DFT results

Compound	Space group	System	Theory	Calculated smallest valence-to-conduction band gap at the same k-point [eV]	experimental value
AlAgSSe (010)	Cc	thickness t = 4.2 Å	HSE03	3.748	-
ZnCdS2 (11-20)	R3m	thickness t = 3.9 Å	GLLB-SC	4.260	-
α-GeTe	R3m	(11-20) surface, 6.2 Å film	PBE0@PBE	1.563	-
gallium(II) sulfide	R-3m	free-standing 2D crystal, 1-layer slab	r2SCAN+D4	3.102	GaS (3-layer polytype, R-3m): band gap 2.55 eV (film, room-temperature photoluminescence)